Computed values

When Fe₅S₈V (Pm, no. 6) is calculated with vdW-DF2, the density of states within about 0.4 eV of the Fermi level is 0.760 states/eV per atom.
When La₂Rh (R3̄m, no. 166) is calculated with N12, the formation energy is -0.46 eV per atom.
We ran r²SCAN0 on chalcopyrite silver gallium sulfide (+1.2% biaxial strain in the (100) plane) and found that its calculated band gap is 3.17 eV. Measurements on unstrained AgGaS2 (I-42d) find a band gap of 2.62 eV (298 K).
We ran DFT (r2SCAN) on O₄Sn₂Ti (P4₂/mbc, no. 135) (+4.5% biaxial strain in the (001) plane) and found that its mean electron effective mass is 1.11 electron masses.
When Ti3TaIn2C2 (P3m1) is calculated with hybrid DFT (HSE06), the elastic constant C33 is 285.7 GPa, the elastic constant C44 is 107.8 GPa, the Poisson's ratio (Hill average) is 0.207, the longitudinal speed of sound in a polycrystal is 6.224 km/s, the transverse speed of sound in a polycrystal is 3.785 km/s and the elastic Debye temperature is 505.7 K.
We ran PET-OMAD-S+D3(BJ) (machine-learned potential) on GeS₃Tl (P3̄1m, no. 162) and found that its elastic constant C44 is 9.68 GPa and its Poisson's ratio (Hill average) is 0.318.
We ran DFT (r2SCAN) on Pd3Al5 (Pmmm) (on the lattice of Ag3Al5) and found that its density of states within about 0.2 eV of the Fermi level is 0.316 states/eV per atom.
When BaSr2Ti3O9 (P-3m1) (+2.4% biaxial strain in the (0001) plane) is calculated with DFT (r2SCAN), the volume is 12.7 Å³ per atom.
When Mo₃Nb₄Ni₂ (P3̄m1, no. 164) is calculated with hybrid DFT (HSE06), the volume is 15.5 Å³ per atom.
When Heusler AlCo₂Ta is calculated with WC, the density of states within about 0.2 eV of the Fermi level is 0.376 states/eV per atom, the mean Fermi velocity is 3.099 10⁵ m/s, the spin polarisation near the Fermi level is 31.33 %, the largest spin moment on one atom is 0.980 μB, the magnetocrystalline anisotropy (positive for an easy axis) is 0.000 meV/atom and the magnetocrystalline anisotropy per volume (positive for an easy axis) is 0.000 MJ/m³. When it is measured, the ordered moment is 0.75 μB (for Co).
When B₄ScZr (P6/mmm, no. 191) is calculated with DFT (r2SCAN), the density of states within about 0.2 eV of the Fermi level is 0.229 states/eV per atom.
When BrPdS (C2/m, no. 12) (+1.5% biaxial strain in the (001) plane) is calculated with HSE12, the calculated smallest direct gap is 2.107 eV.
When AuCuRb₂Se₂ (C2/m, no. 12) is calculated with SG4 (remark: without LO-TO splitting), the highest zone-center phonon frequency is 314 cm⁻¹.
When C₂H₆N₁₀O₂ (P1̄, no. 2) (at 6 GPa) is calculated with DD-RSH-CAM, the calculated band gap is 5.54 eV.
We ran rev-vdW-DF2 on PdCrSe4 (P2/m) (no spin) and found that its lattice constant a is 5.365 Å, its lattice constant b is 3.416 Å, its lattice constant c is 6.450 Å, its density is 6.674 g/cm³ and its mean distance to the nearest neighbour is 2.443 Å.
We ran HSE12s on Co₃Fe₂MnNi₂ (P4̄m2, no. 115) (on the lattice of MnCo3Pt2Ni2) and found that its density of states within about 0.2 eV of the Fermi level is 0.393 states/eV per atom, its spin polarisation near the Fermi level is -36.59 % and its largest spin moment on one atom is 4.118 μB.
We ran TPSS on AgAl₂Cu₃Ir₂ (R3m, no. 160) (+2% biaxial strain in the (0001) plane) and found that its density of states within about 0.2 eV of the Fermi level is 0.430 states/eV per atom.
When TaCo6Ti5 (Cmmm) (at 10 GPa) is calculated with PBEsol+SOC, the density of states within about 0.4 eV of the Fermi level is 1.227 states/eV per atom, the largest spin moment on one atom is 0.461 μB and the largest orbital moment on one atom, in size is 0.027 μB.
When Al9Ga3N2 (P-3m1) is calculated with DFT (PBEsol), the volume is 15.6 Å³ per atom.
We ran DFT (PBEsol) on Zr2PdNi3Al2 (P3m1) (remark: doubtful: the average over energy may be far from the value at the Fermi level itself, and can even change the other way) and found that its density of states within about 0.2 eV of the Fermi level is 0.672 states/eV per atom.
We ran DFT (PBEsol) on Au₂Cs₄PSb (Amm2, no. 38) and found that its transverse speed of sound in a polycrystal is 0.946 km/s and its elastic Debye temperature is 95.01 K.
We ran DFT (PBEsol) on Ir3Ni2Cu (P3m1) and found that its density is 16.52 g/cm³, its mean distance to the nearest neighbour is 2.547 Å, its lattice constant a is 2.662 Å, its lattice constant c is 12.41 Å and its mean distance from the Ir site to its 12 nearest neighbours is 2.635 Å.
We ran DFT (PBEsol) on ordered Hg₀.₅Zn₀.₅Te (P6₃mc, no. 186) and found that its elastic constant C44 is 15.27 GPa, its Poisson's ratio (Hill average) is 0.331, its longitudinal speed of sound in a polycrystal is 3.109 km/s, its transverse speed of sound in a polycrystal is 1.561 km/s and its elastic Debye temperature is 165.6 K.
We ran mBEEF on AlCu₂Ga₄InLa₂ (Pmm2, no. 25) (+0.75% biaxial strain in the (100) plane) (remark: doubtful: the cell isn't fully relaxed) and found that its density of states within about 0.2 eV of the Fermi level is 0.278 states/eV per atom, its energy relative to the unstrained cell is 1.704 meV/atom and its mean in-plane stress, positive in tension is 1.348 GPa.
We ran hybrid DFT (HSE06) on CaPb2Te3 (P-3m1) (on the lattice of SrPb2Te3) and found that its bulk modulus is 33 GPa.
We ran hybrid DFT (HSE06) on BaO₆SnTi₂ (P4/mmm, no. 123) and found that its calculated smallest direct gap is 2.589 eV and its median energy of the optical transitions is 6.529 eV.
When Al₅IrNb₂ (C2/m, no. 12) is calculated with r²SCAN+D3(BJ)-ATM, the volume is 15.7 Å³ per atom.
When Mg₂C (dimagnesium carbide) (Fm3̄m, no. 225) (+2% uniaxial strain along [111]) is calculated with M06-HF, the calculated band gap is 5.23 eV.
When Al₃InIr₄Rh₄Zn₄ (P4̄2m, no. 111) is calculated with DFT (r2SCAN), the lattice constant a is 6.015 Å, the lattice constant c is 6.092 Å, the density is 12.34 g/cm³ and the mean distance to the nearest neighbour is 2.586 Å.
When BaCr₂O₅ (Pmmn, no. 59) (+3% uniaxial strain along [001]) is calculated with r²SCAN+rVV10, the net magnetic moment is 0.00 μB per atom.
We ran hybrid DFT (HSE06) on CrPTi (P6̄2m, no. 189) (+1.6% biaxial strain in the (0001) plane) and found that its calculated band gap is 0.00 eV.
When BiO₆Pb₂Sc (Fm3̄m, no. 225) is calculated with DFT (PBEsol), the formation energy is -1.60 eV per atom.